Calculated properties

Formula	Space group	Case	Functional	Remark	Result	observed
Rb5HBr3F	Cm	-	DFT-HSE06	-	computed minimum vertical band gap 4.467 eV; hole conductivity effective mass (directional harmonic mean) 7.156 m0; arithmetic mean of the Voigt and Reuss shear moduli 6.14 GPa; Young's modulus E in the Hill approximation 15.68 GPa; ν (Hill average) 0.276; longitudinal wave speed cL in a polycrystal 2.495 km s⁻¹	-
tetragonal Si2 Ti1 W1	P4mm, No. 99	-	DFT-r2SCAN	-	basal-plane resistivity due to electron-phonon scattering at 300 K 12.07 uOhm cm; c-axis ρe-ph at 300 K 30.27 uOhm cm; λe-ph 0.403; electronic mean free path ℓ at 300 K 7.851 nm	-
monoclinic Pb4 S1 Se3	Cm, No. 8	-	optB88-vdW	-	hole conductivity effective mass (directional harmonic mean) 0.786 m0	-
BAs	R-3m	-	DFT-PBEsol	-	frequency of the lowest Γ-point optical mode (negative values denote imaginary frequencies) 120.4 cm-1; direction-averaged lattice contribution to the thermal conductivity at 300 K 202.5 W m-1 K-1; κL (⊥ c, 300 K) 226.8 W m-1 K-1; κL along the c axis at 300 K 153.8 W m-1 K-1; average κL at 300 K (isotopically pure) 206.4 W m-1 K-1	BAs (zincblende, F-43m): thermal conductivity = 1200 W/(m K) (single crystal, two-step CVT growth), thermal conductivity = 1300 W/(m K) (single crystal, 298 K), thermal conductivity = 1260 W/(m K) (single crystal, 298 K, isotopically pure 10B, highest of many spots, time-domain thermoreflectance)
cubic Co1 Ge1 Mn2	F-43m, No. 216	-	DFT-PBEsol	doubtful; without LO-TO splitting	highest optical phonon frequency at Γ 268 cm-1	-
B5P3AsSb	R3m	-	r2SCAN0	-	computed minimum vertical band gap 3.083 eV	-
orthorhombic Cd5 S1 Te4	Imm2, No. 44	-	DFT-r2SCAN	-	cell volume per atom 33 Å^3/atom	-
epsilon-InSe	-	under uniaxial strain of +1% in the [11-20] direction	MACE-MPA-0+D3(BJ) (machine-learned potential)	-	ΔE vs. the undeformed cell 0.500 meV/atom; uniaxial stress (tension positive) 0.526 GPa	-
rhombohedral Cl6 Hg1 Sn1	R-3, No. 148	-	SevenNet-l3i5 (machine-learned potential)	-	formation energy from the elements -0.8 eV/atom	-
hexagonal Al3 As1 P2	P6_3mc, No. 186	-	DFT-r2SCAN	without LO-TO splitting	highest optical phonon frequency at Γ 478 cm-1	-
trigonal Al1 As1 Ga1 Sb1	P3m1, No. 156	-	DFT-PBEsol	-	C44 30.26 GPa; ν (Hill average) 0.264; theoretical Vickers hardness (Hv, empirical model) 5.093 GPa; longitudinal wave speed cL in a polycrystal 4.710 km s⁻¹; transverse elastic wave velocity in the polycrystal 2.669 km s⁻¹; Debye characteristic temperature from elastic data 299.3 K	-
InGe2	C2/m	-	vdW-DF-cx	-	formation energy from the elements 0.1 eV/atom	-
A15 Nb3Si	-	+2% (001) biaxial strain	DFT-r2SCAN	-	cell volume per atom 17 Å^3/atom	unstrained Nb3Si (Pm-3m): volume = 18.79 Å³/atom (diffraction)
half-Heusler HfIrSb	F-43m	-	DFT (LDA)	-	cell volume per atom 20 Å^3/atom	-
monoclinic Cd1 Mg2 O5 Zn2	Cm, No. 8	-	DFT-r2SCAN	-	mean nearest-neighbour (NN) distance of zinc for a coordination number of 4 1.981 Å; mean nearest-neighbour (NN) distance of cadmium for a coordination number of 4 2.186 Å	-
monoclinic Ni1 Rh1 Ru2	P2/m, No. 10	-	DFT-r2SCAN	doubtful: the average over energy may be far from the value at the Fermi level itself, and can even change the other way	DOS near EF (about ±0.2 eV) 1.279 states/eV per atom	-
orthorhombic Al2 As1 O8 Ta1	Cmmm, No. 65	-	SevenNet-l3i5 (machine-learned potential)	-	bulk modulus 198 GPa	-
monoclinic Be2 P3 Sb1 Si2	C2, No. 5	-	PET-OMat-S (machine-learned potential)	-	bulk modulus 79 GPa	-
D022 Pd3In	-	-	DFT-PBEsol	-	DOS near EF (about ±0.2 eV) 0.433 states/eV per atom; average Fermi velocity 6.090 10⁵ m/s	-
hexagonal Fe1 S1	P6_3/mmc, No. 194	-	AM05	-	DOS near EF (about ±0.4 eV) 1.167 states/eV per atom	-
MoSi2-type Cr2Al	-	-	DFT-PBEsol	-	frequency of the lowest Γ-point optical mode (negative values denote imaginary frequencies) 218.1 cm-1	-
trigonal Cd3 S2 Se4 Zn3	P3m1, No. 156	under uniaxial strain of +0.8% in the [1-100] direction	DFT-PBEsol	without LO-TO splitting	highest optical phonon frequency at Γ 315 cm-1	-
tetragonal Al2 In1 N3	I-4m2, No. 119	under uniaxial strain of -1.5% in the [110] direction	DFT-r2SCAN	-	cell parameter a 3.211 Å; c-axis length 13.87 Å; theoretical density 4.898 g/cm3; mean nearest-neighbour (NN) spacing 1.942 Å; shortest Al nearest-neighbour distance 1.901 Å; longest Al–neighbour distance in the first coordination sphere 1.915 Å	-
monoclinic Lu1 Nb2 O8 Y1	Cm, No. 8	-	DFT-r2SCAN	-	cell volume per atom 15 Å^3/atom	-
TiPt5P	P4/mmm	+2.25% shear strain between [110] and [001]	r2SCAN-L	-	DOS near EF (about ±0.2 eV) 0.618 states/eV per atom; ΔE vs. the undeformed cell 1.227 meV/atom; shearing stress 1.132 GPa	-
orthorhombic B2 Fe1 Mn1	Amm2, No. 38	-	optB88-vdW	-	magnetic moment 0.9 μB per atom	B2 Fe1 Mn1 (alloy, Pnma): saturation moment per atom = 0.6816 μB (magnetometry)
SrCaMgPAs	Cmc21	at 0.5 GPa	DFT-HSE06	-	longest Sr–neighbour distance in the first coordination sphere 3.727 Å; ΔV/V -1.093 %	-
tetragonal Mg1 S1 Se4 Zn4	I-4m2, No. 119	in the CdZn4SSe4 lattice	DFT-PBEsol	without LO-TO splitting	highest optical phonon frequency at Γ 335 cm-1	-
monoclinic Na2 Te5	C2/m, No. 12	-	mTASK	-	computed minimum vertical band gap 0.673 eV	-
ZrTiSnTe6	P3m1	-	vdW-DF3-opt1	-	DOS near EF (about ±0.2 eV) 0.434 states/eV per atom	-
trigonal Al3 Cu1 Rh2	P3m1, No. 156	-	PET-MAD-S 1.6 (machine-learned potential)	-	cell volume per atom 14 Å^3/atom	-
monoclinic Ca1 Cl4 Ge1	C2/m, No. 12	-	r2SCAN+rVV10	-	cell volume per atom 26 Å^3/atom	-